Simulation summary

Q: What does SevenNet-l3i5+D3(BJ) (machine-learned potential) give for Cu2 In1 O4 Sc1 (space group P-3m1, trigonal)?
A: The C44 is 17.57 GPa.

Q: What does LDA give for N substituting for C in TiNbC2 (space group R-3m) (1 in 14)?
A: The DOS within ~0.4 eV of E_F is 0.333 states/eV per atom.

Task: estimate the PBEsol result for Al1 O4 Sc1 Zn1 (space group R3m, rhombohedral).
Answer: lowest optical phonon frequency at Γ (imaginary shown as negative) 108.4 1/cm

Task: estimate the PBE result for W substituting for Hf in HfTiN2 (space group P4/mmm) (25% W).
Answer: DOS within ~0.4 eV of E_F 0.367 states/eV per atom

Task: estimate the r2SCAN result for a (1 0 0)-oriented surface of monoclinic AlNbO4 (slab thickness = 5.8 Å) (remark: doubtful: it includes the strain energy of another functional's geometry).
Answer: γ_surf 0.74 J/m^2

Task: estimate the PBE+D4 result for the (001) surface of Li2HOI (space group Pnma) (6.5 Å film).
Answer: electron affinity χ 1.93 eV

Task: estimate the PBE result for a (10-10)-oriented surface of cinnabar HgTe (slab thickness = 14.9 Å).
Answer: mean nearest-neighbour distance 2.749 angstrom, slab thickness between the outermost nuclei 14.58 angstrom and minimum interatomic distance 2.703 angstrom

Q: What does PBEsol give for the (110) surface of AlN (space group F-43m) (9.3 Å film)?
A: The γ_surf is 2.42 J/m^2.

Task: estimate the PBE result for a boron atom occupying a carbon lattice site (site 3 of 5) in C5 Ge1 Si6 (space group P1, triclinic) (on 1 of 10 sublattice sites).
Answer: substitutional energy 0.02 eV

Q: What does MACE-MPA-0 (machine-learned potential) give for a cobalt atom occupying a vanadium lattice site in Mo1 N2 V1 (space group P6_3/mmc, hexagonal) (on 1 of 8 sublattice sites)?
A: The substitutional energy is 2.01 eV.

Q: What does PBE give for the (010) surface of Mg3Cu5 (space group Amm2) (17.9 Å film) (remark: doubtful: it includes the strain energy of another functional's geometry)?
A: The γ_surf is 1.22 J/m^2.

Q: What does PBEsol give for C3 Ge2 Si4 Sn1 (space group P3m1, trigonal)?
A: The E_f is 0.38 eV per atom.

Q: What does HSE06 give for a neutral Te-on-Sc antisite in Sc2Ge2Te5 (space group P-3m1) (36-atom cell)?
A: The calculated HOMO-LUMO energy gap ΔE_HL is 0.000 eV, the total spin moment m_s of the cell is 1 μB and the maximum local spin moment is 0.241 μB.

Task: estimate the SCAN result for an indium atom occupying a germanium lattice site in Ge1 Sb2 Te4 (space group R3m, rhombohedral) (on 1 of 4 sublattice sites) (remark: doubtful: it includes the strain energy of another functional's geometry).
Answer: substitutional energy -0.49 eV

Q: What does PBEsol give for a (1 0 0)-oriented surface of Fe1 Pd1 Si2 Zr1 (space group I-4m2, tetragonal) (slab thickness = 5.8 Å) (remark: doubtful)?
A: The DOS within ~0.2 eV of E_F is 0.917 states/eV per atom.

Q: What does LAK give for a neutral aluminum-on-nickel antisite defect in Al3 Ni4 Sn1 (space group Im-3m, cubic) (supercell of 32 atoms)?
A: The DOS within ~0.4 eV of E_F is 0.294 states/eV per atom.

Q: What does PBEsol give for a (0 1 0)-oriented surface of ordered Ge0.5Si0.5O2 (space group P2_1/c, monoclinic) (slab thickness = 6.5 Å)?
A: The calculated lowest direct band-gap energy E_dir is 3.070 eV.

Task: estimate the r2SCAN result for a (10-10)-oriented surface of 4H-SiC (hydrogen-terminated film, 8.0 Å thick).
Answer: surface energy referenced to the bulk and molecular H2 -0.012 J/m^2

Q: What does r2SCAN give for a (0 0 1)-oriented surface of Cr1 Si1 (space group P2_13, cubic) (slab thickness = 9.1 Å) (remark: doubtful: it includes the strain energy of another functional's geometry)?
A: The γ_surf is 2.28 J/m^2.

Task: estimate the HSE06@PBE result for a (1 1 0)-oriented surface of orthorhombic tridymite (SiO2) (space group C222_1, orthorhombic) (slab thickness = 13.1 Å).
Answer: calculated lowest direct band-gap energy E_dir 3.655 eV
Experiment gives bulk SiO2 (P42/mnm) an optical gap of 8.75 eV (single crystal, 290 K, optical absorption threshold).

Q: What does PBEsol give for a (1 0 0)-oriented surface of As2 Ru2 Sr1 (space group I4/mmm, tetragonal) (slab thickness = 6.2 Å)?
A: The DOS within ~0.2 eV of E_F is 0.593 states/eV per atom.

Q: What does LDA give for ordered LaCl1.5I1.5 (space group Amm2, orthorhombic)?
A: The cell parameter a is 9.240 angstrom, the cell length b is 4.280 angstrom and the cell length c is 11.96 angstrom.

Task: estimate the PBEsol result for ordered Sn0.75Ge0.25S1.5Se0.5 (space group P1, triclinic).
Answer: VRH shear modulus G 8.09 GPa, Young's modulus (Voigt–Reuss–Hill average) 20.37 GPa, highest Gamma-point phonon wavenumber of the calculated cell 380.9 1/cm, enthalpy of mixing ΔH_mix from the C2 end members Sn2S3Se and Ge2S3Se -0.377 meV/atom, Poisson's ratio (Hill) 0.259 and polycrystalline longitudinal sound velocity 2.520 km s⁻¹

Task: estimate the LDA result for a (0 1 0)-oriented surface of Pd1 Pt1 Se4 (space group P2_1/c, monoclinic) (slab thickness = 11.6 Å) (remark: doubtful: it includes the strain energy of another functional's geometry).
Answer: γ_surf 0.83 J/m^2